Within vdW-DF2, CoCrGe2 (P21) (uniaxial strain ε = -3% along [001]) is found to have a net spin moment of 0.3 μ_B/atom.

Sr2NbRuO6 (I4/m) was studied in HSEsol, where its net spin moment equals 0.1 μ_B/atom.

Within PBE+U, Gd3Au3As4 (I-43d) is found to have a net spin moment of 0.0 μ_B/atom.

A 2D sheet of Cr4S3OBr4 (in-plane εxx = εyy = +1%) was studied in DFT-PBEsol, where its net spin moment equals 1.0 μ_B/atom.

Fe3Co5 (Pm) was studied in DFT-r2SCAN, where its net spin moment equals 2.1 μ_B/atom.

LiMnPO4 (I-4) was studied in SCAN, where its net spin moment equals 0.7 μ_B/atom.

Within DFT-r2SCAN, Sr4Co6SO16 (Fmm2) is found to have a net spin moment of 0.0 μ_B/atom.

Na3CdNi2F9 (P4/mmm) was studied in PBE+U, where its net spin moment equals 0.0 μ_B/atom.

V3S4Se2 (P-3m1) was studied in DFT-PBE, where its net spin moment equals 0.2 μ_B/atom.

Mn2AsCl (P3m1) was studied in DFT-PBEsol (remark: not the ground state), where its net spin moment equals 2.3 μ_B/atom.

TiCo2Al2 (I4/mmm) (+2% biaxial strain in (001), no Poisson relaxation) was studied in DFT-PBE, where its net spin moment equals 0.5 μ_B/atom.

La3FeAl2O9 (P4/mmm) was studied in DFT-PBEsol, where its net spin moment equals 0.2 μ_B/atom.

When Fe3C (Pnma) is measured, the saturation moment per atom is 1.2 μB (cementite, 291 K, average per Fe atom at 18 C). Within DFT (LDA), cementite (Fe3C) is found to have a net spin moment of 1.4 μ_B/atom.

Within vdW-DF, TiSi2C2Sn (P3m1) is found to have a net spin moment of 0.0 μ_B/atom.

As measured, EuTiO3 (I4/mcm) has a saturation moment per atom of 1.386 μB (powder, in a saturating field, 1.3 K, saturation magnetisation above 1.4 T). EuTiO3 (Pm-3m) was studied in LDA (VWN), where its net spin moment equals 1.4 μ_B/atom.

Within DFT (LDA), HfVO4 (Pmc21) (-0.5% uniaxial strain along [001]) is found to have a net spin moment of 0.1 μ_B/atom.

Within DFT-PBEsol, FeCoB2 (Pmn21) is found to have a net spin moment of 0.3 μ_B/atom.

MnS (P63/mmc) (at 15 GPa) was studied in DFT-PBE, where its net spin moment equals 0.0 μ_B/atom.

FePt2Ni (P4/mmm) (+3% biaxial strain in the (110) plane, other dimensions held) was studied in DFT-PBE, where its net spin moment equals 1.2 μ_B/atom.

Ca2FeNbO6 (P4/mmm) was studied in DFT-PBEsol, where its net spin moment equals 0.3 μ_B/atom.

SrFe3Sn6 (Cmcm) was studied in DFT-PBE, where its net spin moment equals 0.3 μ_B/atom.

Within DFT-r2SCAN, Sr3FeNiO6 (R-3c) is found to have a net spin moment of 0.4 μ_B/atom.

Within vdW-DF-cx, FeNbTe3 (P21/m) (spins ferromagnetic) is found to have a net spin moment of 0.4 μ_B/atom.

La2TiGaO6 (P4/mmm) was studied in PBEsol+U, where its net spin moment equals 0.1 μ_B/atom.

Ni3B2MnO8 (Pmc21) was studied in PBE+U, where its net spin moment equals 0.6 μ_B/atom.

Co2Pd2Ni (R3m) was studied in revTPSS, where its net spin moment equals 0.9 μ_B/atom.

Within DFT-r2SCAN, Ag4Mn2O5 (Fddd) is found to have a net spin moment of 0.0 μ_B/atom.

Li6MnO5 (I4mm) was studied in PBE+U, where its net spin moment equals 0.2 μ_B/atom.

Within PW91, a 2D sheet of MnGa2S4 is found to have a net spin moment of 0.6 μ_B/atom.

In the lab, unstrained LiCuVO4 (Imma) shows a saturation moment per atom of 0.1643 μB (single crystal, in a saturating field, along c, 1.3 K, pulsed-field magnetisation). distorted inverse spinel LiCuVO4 (under biaxial strain of -3% in the (010) plane) was studied in DFT (LDA) (remark: doubtful: the cell isn't fully relaxed), where its net spin moment equals 0.0 μ_B/atom.

Co4InTl (P-6m2) (at 6 GPa) was studied in AM05, where its net spin moment equals 0.6 μ_B/atom.

Within DFT-PBEsol, spherocobaltite (CoCO3) (uniaxial strain ε = -1.5% along [0001]) is found to have a net spin moment of 0.0 μ_B/atom.